Computed values

Calculations on NaO (disodium peroxide) in Cmce, orthorhombic with GGA-PBEsol yield a volume of 13 Å³ per atom. Measurements on NaO (P-62m) find a volume of 12.40 Å³/atom (diffraction).
Calculations on Br3PSr3 in Pm-3m, cubic with SCAN+rVV10 yield a volume of 34 Å³ per atom.
With PET-MAD-S 1.6 (machine-learned potential), we obtain for CNbRu in P3m1, trigonal a volume of 13 Å³ per atom.
Calculations on AuLaScSi2 in I-4m2, tetragonal with r²SCAN yield a volume of 21 Å³ per atom.
Calculations on AgCuIn2Te4 in I-4, tetragonal (under an applied pressure of 1 GPa) with r2SCAN+SOC yield a volume of 31 Å³ per atom.
With r2SCAN+D3(BJ)-ATM+SOC, we obtain for AgAu2BaGa in I-4m2, tetragonal a volume of 23 Å³ per atom.
With r²SCAN, we obtain for InSb (indium monoantimonide) a volume of 35 Å³ per atom. In the lab, it shows a volume of 33.85 Å³/atom (diffraction).
With LAK, we obtain for SrPt2ZnAl in I-4m2 a volume of 20 Å³ per atom.
With r²SCAN, we obtain for VPd2 in Immm a volume of 14 Å³ per atom. Experiment gives VPd2 (Immm) a volume of 14.18 Å³/atom (diffraction).
Calculations on SrCdO2 in P3121 with HSE yield a volume of 18 Å³ per atom.
Calculations on BaC2Fe2 in I4/mmm, tetragonal ((001) in-plane biaxial strain of -1.5%) with SOGGA yield a volume of 13 Å³ per atom.
Calculations on Cd2S2TeZn in P3m1, trigonal with r2SCAN+D3(BJ) yield a volume of 26 Å³ per atom.
With vdW-DF2, we obtain for Al2B3N5 in R3m, rhombohedral (under an applied pressure of 5 GPa) a volume of 8 Å³ per atom.
With GGA-PBEsol, we obtain for SrPAs in Cmcm a volume of 23 Å³ per atom.
With EAM (force field), we obtain for Ag8Ni in I4/mmm, tetragonal a volume of 17 Å³ per atom.
Calculations on ZrTiSe4 in P2/m (-2% uniaxial strain along [010]) with r2SCAN+D3(BJ) yield a volume of 23 Å³ per atom. When unstrained ZrTiSe4 (P2/m) is measured, the volume is 23.13 Å³/atom (diffraction).
With GGA-PBEsol, we obtain for Ag2Ga2Sr in I4/mmm, tetragonal a volume of 21 Å³ per atom.
Calculations on TiMo7 in Im-3m with r2SCAN-L yield a volume of 16 Å³ per atom.
Calculations on IrNb6Sn in Pm-3, cubic with OFR2 yield a volume of 17 Å³ per atom.
With PET-OMat-S (machine-learned potential), we obtain for Bi4Mg2PbSi in I-4, tetragonal a volume of 38 Å³ per atom.
With SCAN+rVV10, we obtain for Y2NiCu in Amm2 a volume of 20 Å³ per atom.
Calculations on AlCo2Si2 in P-3m1, trigonal with HSE12s yield a volume of 12 Å³ per atom.
Calculations on YNbS4 in C2/c with r²SCAN yield a volume of 22 Å³ per atom.
With r²SCAN, we obtain for ZrS2 (zirconium disulphide) in C2/m, monoclinic a volume of 23 Å³ per atom.
With PET-OMat-S (machine-learned potential), we obtain for D022 TaAl3 in I4/mmm a volume of 16 Å³ per atom. In the lab, TaAl3 (I4/mmm) shows a volume of 15.75 Å³/atom (293 K, diffraction).
Calculations on CHfTi in Fmmm, orthorhombic with GGA-PBEsol yield a volume of 13 Å³ per atom.
With GGA-PBEsol, we obtain for RaMgPH in P3m1 (+0.5% biaxial strain in the (0001) plane) a volume of 22 Å³ per atom.
Calculations on AgNi2Sn2 in P3m1, trigonal with BLYP yield a volume of 19 Å³ per atom.
Calculations on F4MgRbTl in I4mm, tetragonal ((001) in-plane biaxial strain of +2.4%) with GGA-PBEsol yield a volume of 17 Å³ per atom.
With GGA-PBEsol, we obtain for BiO2 (dibismuth tetroxide) in C2/c, monoclinic (ε_[001] = +3%, uniaxial) a volume of 14 Å³ per atom. In experiments on unstrained BiO2 (C2/c), the volume is 13.98 Å³/atom (diffraction).
Calculations on PbSnTe2 in R-3m, rhombohedral with HSE yield a volume of 33 Å³ per atom.
With GGA-PBEsol, we obtain for AgBiMg in C2/m, monoclinic a volume of 24 Å³ per atom.